With MACE-MPA-0 (machine-learned potential), we obtain for Pt2Si3Zr (space group I4/mmm, No. 139) a formation energy per atom of -0.73 eV per atom.
With PBEsol, we obtain for CuGdSi (space group P4/nmm, No. 129) a formation energy per atom of -0.66 eV per atom.
Calculations on CoFeSe3 (space group Cmc21, No. 36) with SevenNet-l3i5 (machine-learned potential) yield a formation energy per atom of -0.30 eV per atom.
Calculations on S2Se2SnZr (space group C2/m, No. 12) with r2SCAN+rVV10 yield a formation energy per atom of -1.03 eV per atom.
Calculations on Fe6GaSi (space group R-3m) with LDA (remark: doubtful: it includes the strain energy of another functional's geometry) yield a formation energy per atom of -0.20 eV per atom.
With rSCAN, we obtain for AgBiF6Rb2 (space group Fm-3m, No. 225) (remark: doubtful: it includes the strain energy of another functional's geometry) a formation energy per atom of -2.42 eV per atom.
Calculations on CrPd6Y (space group P4/mmm, No. 123) with PET-OMat-S (machine-learned potential) (remark: not the ground state) yield a formation energy per atom of -0.45 eV per atom.
With PET-OMat-S (machine-learned potential), we obtain for AuBiSn (space group P-43m, No. 215) a formation energy per atom of -0.09 eV per atom.
Calculations on ordered Hg0.6Cd0.4S (space group R3m, No. 160) with HSE06 yield a formation energy per atom of -0.43 eV per atom.
Calculations on calcium zirconate (space group Cmcm, No. 63) with WC (remark: doubtful: it includes the strain energy of another functional's geometry) yield a formation energy per atom of -3.48 eV per atom. In the lab, CaZrO3 (Pnma) shows a formation enthalpy of -1767 kJ/mol (298 K, Kubaschewski's thermochemical tables).
Calculations on IrMnP (space group P-62m, No. 189) with rMS-RPBEl (remark: doubtful: it includes the strain energy of another functional's geometry) yield a formation energy per atom of -0.48 eV per atom.
With PET-OMAD-S (machine-learned potential), we obtain for AgHfTa (space group P4/nmm, No. 129) a formation energy per atom of -0.08 eV per atom.